Calculated properties

## quaternary Heusler MnFeCoGe
r2SCAN results
theoretical band-gap energy: 0.0 eV
observed: band gap = 0 eV (metallic, no gap)

## Sr<sub>3</sub>As<sub>10</sub>P<sub>4</sub> [P2<sub>1</sub>/c, no. 14]
r2SCAN+rVV10 results
calculated density: 4.42 g/cm^3
decomposition energy (negative if stable): 45 meV/atom
cohesive energy per atom: 3.48 eV atom⁻¹

## Th<sub>2</sub>Bi<sub>2</sub>AsSe [P4mm, no. 99]
PBEsol results
formation energy per atom: -1.0 eV atom⁻¹

## cubic perovskite CsCaF<sub>3</sub> [Pm-3m, no. 221], temperature: 300
Boltzmann equation in PET-MAD, on a structure that the potential relaxed and DFT didn't results
coherence (tunnelling) conductivity normalised to total κ<sub>L</sub> at room temperature (BTE, MLIP force constants): 9 %
four-phonon scattering rate normalized to the total rate for heat-carrying phonons at room temperature (BTE with MLP force constants): 18 %
phonon mean-free-path at a normalised accumulated thermal conductivity of 0.5 at room temperature (Peierls–Boltzmann equation, ML interatomic potential): 5.3 nm

## Ruddlesden-Popper SrLa<sub>2</sub>Al<sub>2</sub>O<sub>7</sub>
r2SCAN results
magnetic moment: 0.0 μB/atom

## Mn<sub>3</sub>As<sub>2</sub> [P2<sub>1</sub>/m, no. 11]
r2SCAN+rVV10 results
calculated density: 5.12 g/cm^3
decomposition energy (negative if stable): 39 meV/atom
cohesive energy per atom: 3.67 eV atom⁻¹

## Zr5Rh3N [P63/mcm]
r2SCAN results
magnetic moment: 0.0 μB/atom

## BaHgO3 [Pm-3m]
r2SCAN results
formation energy per atom: -1.2 eV atom⁻¹